KMoO(P2O7) (P21/c): calculated and measured properties

### Volume
| source | value | notes |
|---|---|---|
| r2SCAN+U | 14.4 Å³/atom | calculated |
| lab | 14.26 Å³/atom | diffraction |